DFT (PBE) run on CuO₃Ta (space group R3̄c) finished: density ρ = 8.597 g/cm3, average nearest-neighbor distance = 2.014 Å, cell length a = 5.229 Å, c-axis length = 14.32 Å, mean bond length between the Cu site and its 6 nearest neighbours = 2.450 Å
DFT (PBE) run on BInN₄Y₂ (space group Cm) finished: density ρ = 4.059 g/cm3, average nearest-neighbor distance = 1.824 Å, cell length a = 12.27 Å, lattice parameter b = 3.844 Å, c-axis length = 7.471 Å, ∠(a, c) of the conventional cell = 123.4 degrees
DFT (r2SCAN) run on ordered Cd₀.₅Zn₀.₅Te (space group P3m1) finished: density ρ = 5.647 g/cm3, average nearest-neighbor distance = 2.713 Å, cell length a = 4.464 Å, c-axis length = 14.76 Å, mean bond length between the Te site and its 4 nearest neighbours = 2.747 Å
DFT-LDA run on O₃TiY (space group R3c) finished: density ρ = 5.404 g/cm3, average nearest-neighbor distance = 2.020 Å, cell length a = 5.389 Å, c-axis length = 13.55 Å, mean bond length between the Y site and its 6 nearest neighbours = 2.280 Å
DFT (PBEsol) run on CdSc2S4 (space group Fd-3m) finished: density ρ = 3.605 g/cm3, average nearest-neighbor distance = 2.520 Å, cell length a = 10.68 Å, mean bond length between the Sc site and its 6 nearest neighbours = 2.565 Å [measured: a = 10.733 Å (spinel)]
DFT (PBE) run on B₂MnNb (space group Amm2), spins alternating (001) planes finished: density ρ = 6.999 g/cm3, average nearest-neighbor distance = 2.049 Å
DFT (PBEsol) run on BaO₆SrZr₂ (space group P4/mmm) finished: density ρ = 5.815 g/cm3, average nearest-neighbor distance = 2.243 Å, cell length a = 4.158 Å, c-axis length = 8.315 Å, minimum distance from Zr to any other atom = 2.055 Å
DFT (PBE) run on HfMnW (space group Imma) finished: density ρ = 14.13 g/cm3, average nearest-neighbor distance = 2.703 Å, cell length a = 5.227 Å, lattice parameter b = 5.247 Å, c-axis length = 7.153 Å, mean bond length between the Mn site and its 6 nearest neighbours = 2.587 Å
DFT (PBE) run on cubic perovskite TlNiF3 (space group Pm-3m) finished: density ρ = 7.488 g/cm3, average nearest-neighbor distance = 2.242 Å, cell length a = 4.140 Å, mean bond length between the Tl site and its 12 nearest neighbours = 2.928 Å [measured: a = 4.1 Å (cubic perovskite, after heat treatment under high pressure)]
DFT-LDA run on GeO₂ (space group P4₁2₁2), at 6 GPa finished: density ρ = 5.383 g/cm3, average nearest-neighbor distance = 1.746 Å, minimum distance from Ge to any other atom = 1.746 Å [measured: GeO2 (phase not stated) at ambient pressure: density = 4.228 g/cm³ (given as specific gravity)]
DFT (PBE) run on GeMgO₄Zn₂ (space group Cm) finished: density ρ = 4.736 g/cm3, average nearest-neighbor distance = 1.957 Å, cell length a = 12.13 Å, lattice parameter b = 3.303 Å, c-axis length = 5.584 Å, ∠(a, c) of the conventional cell = 113.9 degrees
DFT (PBEsol) run on CdHg₄Te₆Zn (space group Cm) finished: density ρ = 7.269 g/cm3, average nearest-neighbor distance = 2.737 Å, cell length a = 7.874 Å, lattice parameter b = 13.63 Å, c-axis length = 7.879 Å, ∠(a, c) of the conventional cell = 109.4 degrees
DFT (PBEsol) run on AsMg₁₀Zn (space group Amm2) finished: density ρ = 2.537 g/cm3, average nearest-neighbor distance = 2.990 Å, cell length a = 10.04 Å, lattice parameter b = 3.177 Å, c-axis length = 15.73 Å, mean bond length between the Zn site and its 12 nearest neighbours = 3.035 Å
DFT (PBEsol) run on ordered In₀.₅Al₀.₅N (space group P4̄m2) finished: density ρ = 5.520 g/cm3, average nearest-neighbor distance = 1.975 Å, cell length a = 3.296 Å, c-axis length = 4.703 Å, mean bond length between the In site and its 4 nearest neighbours = 2.140 Å
DFT (PBEsol) run on NiCu (space group Pm-3m) finished: density ρ = 9.373 g/cm3, average nearest-neighbor distance = 2.414 Å, cell length a = 2.787 Å, minimum distance from Ni to any other atom = 2.414 Å
DFT (PBEsol) run on B2 GaNi finished: density ρ = 8.993 g/cm3, average nearest-neighbor distance = 2.488 Å, cell length a = 2.873 Å, mean bond length between the Ni site and its 8 nearest neighbours = 2.488 Å [measured: a = 2.886 Å (diffraction)]
DFT (PBE) run on Ba₂I₂Se (space group Ibam) finished: density ρ = 4.133 g/cm3, average nearest-neighbor distance = 3.274 Å, cell length a = 8.887 Å, lattice parameter b = 13.33 Å, c-axis length = 8.238 Å, mean bond length between the Se site and its 4 nearest neighbours = 3.111 Å
DFT (PBEsol) run on Al₂N₄NbW (space group P3m1) finished: density ρ = 7.042 g/cm3, average nearest-neighbor distance = 1.914 Å, cell length a = 3.042 Å, c-axis length = 22.77 Å, mean bond length between the Nb site and its 4 nearest neighbours = 2.061 Å
DFT (PBEsol) run on C₂PbSi (space group P3m1) finished: density ρ = 7.685 g/cm3, average nearest-neighbor distance = 2.001 Å, cell length a = 3.385 Å, c-axis length = 11.29 Å, mean bond length between the Pb site and its 4 nearest neighbours = 2.196 Å
DFT (PBEsol) run on CaCd9Co2 (space group P6/mmm) finished: density ρ = 8.209 g/cm3, average nearest-neighbor distance = 2.773 Å, cell length a = 9.124 Å, c-axis length = 3.282 Å, first-shell ⟨d⟩ at the Cd site = 2.970 Å
DFT (PBE) run on Al₂Ti (space group I4/mmm) finished: density ρ = 3.465 g/cm3, average nearest-neighbor distance = 2.807 Å, cell length a = 2.882 Å, c-axis length = 11.75 Å, mean bond length between the Ti site and its 10 nearest neighbours = 2.822 Å [measured: Al2Ti (I41/amd): density = 3.512 g/cm³ (X-ray density)]
r²SCAN+D3(BJ) run on AlB7P8 (space group Fmm2) finished: density ρ = 2.136 g/cm3, average nearest-neighbor distance = 1.880 Å, cell length a = 6.586 Å, lattice parameter b = 14.50 Å, c-axis length = 11.41 Å, first-shell ⟨d⟩ at the P site = 1.876 Å
DFT (PBE) run on InN₃ScY (space group P3m1) finished: density ρ = 6.149 g/cm3, average nearest-neighbor distance = 2.332 Å, cell length a = 3.357 Å, c-axis length = 8.045 Å, mean bond length between the In site and its 6 nearest neighbours = 2.371 Å
DFT (r2SCAN) run on Nb₃O₈Zr (space group Cmmm) finished: density ρ = 6.602 g/cm3, average nearest-neighbor distance = 2.154 Å, cell length a = 7.082 Å, lattice parameter b = 9.993 Å, c-axis length = 3.540 Å, mean bond length between the Nb site and its 8 nearest neighbours = 2.157 Å